DFT results

We ran r²SCAN on Ruddlesden-Popper strontium orthostannate (space group I4/mmm, #139) (+2% biaxial strain in the (001) plane) and found that its computed smallest direct gap is 3.713 eV. Measurements on unstrained Sr2SnO4 (Cmce) find an optical gap of 4.6 eV (roughly, at an unstated temperature, by optical absorption). We ran PBE on a sheet of GaSe and found that its computed smallest direct gap is 1.931 eV. When Sn3N4 (space group I-43d) is calculated with LDA, the computed smallest direct gap is 0.633 eV. Measurements on Sn3N4 (γ, spinel, Fd-3m) find a band gap of 1.55 eV. We ran GW (G₀W₀@PBEsol) on monoclinic GeSi2 (space group C2/m, #12) (+1.5% biaxial strain in the (001) plane) and found that its computed smallest direct gap is 1.488 eV. We ran HSE06@PBE on SnO2 (space group P3221) (at 4 GPa) and found that its computed smallest direct gap is 2.954 eV. In the lab, SnO2 (P42/mnm) at ambient pressure shows a band gap of 3.5 eV (approximate). We ran vdW-DF-cx on orthorhombic CdInAlO4 (space group Imma, #74) (-1.2% biaxial strain in the (001) plane) and found that its computed smallest direct gap is 1.436 eV. We ran HSE06@PBE on orthorhombic In6P5As (space group C222, #21) (+2.4% biaxial strain in the (001) plane) and found that its computed smallest direct gap is 0.759 eV. When trigonal WMoSeTe3 (space group P3m1, #156) (-0.8% biaxial strain in the (0001) plane) is calculated with GLLB-SC, the computed smallest direct gap is 1.034 eV.